Simulation summary

Compound; Symmetry; Method; c33 [GPa]; c44 [GPa]; c66 [GPa]; experimental value
chalcopyrite-type ZnSiP2; -; vdW-DF-cx; 139; 70.9; 69.0; -
YAl2; Fd-3m; PBE+D3; 188; 62.4; 62.4; -
argutite (GeO2); -; rVV10; 469; 124; 222; C33 = 599.4 GPa (rutile structure, 298 K), C44 = 161.5 GPa (rutile structure, 298 K), C66 = 258.4 GPa (rutile structure, 298 K)
wurtzite GaN; P63mc, No. 186; SCAN; 419; 102; 115; C33 = 387 GPa (wurtzite, 300 K), C44 = 105 GPa (wurtzite), C66 = 123 GPa (give or take 10)
bcc Cr; -; PBE+D3; 487; 107; 107; C44 = 100 GPa (bcc)
Ge-I; -; AM05; 115; 60.9; 60.9; C44 = 67.3 GPa (single crystal, 298 K)
CeCu2Si2; I4/mmm, No. 139; rev-vdW-DF2; 192; 91.5; 68.0; -
Ni3Sn4; C2/m, No. 12; revPBE; 151; 57.1; 42.6; -
CoS2; Pa-3; r2SCAN+rVV10; 202; 79.6; 79.6; -
rock-salt SrTe; -; optB88-vdW; 85.4; 15.2; 15.2; -
Nb2SnC MAX phase; P63/mmc, No. 194; r2SCANh; 288; 119; 85.0; -
rock-salt KCl; Fm-3m; optB86b-vdW; 49.2; 6.0; 6.0; C44 = 6.2 GPa (rock-salt, single crystal, 293 K)
tetragonal CaWO4; -; rVV10; 132; 33.3; 40.8; C33 = 128 GPa (single crystal, 293 K), C44 = 34 GPa (single crystal, 293 K), C66 = 40.7 GPa (scheelite, single crystal, 298 K)
B20 CoSi; P213; BLYP; 255; 99.3; 99.3; C44 = 115.9 GPa (single crystal, 300 K)
SrGeO3; Pm-3m, No. 221; DFT-r2SCAN; 332; 163; 163; -
C14 TiCr2; -; DFT-r2SCAN; 308; 58.1; 92.1; -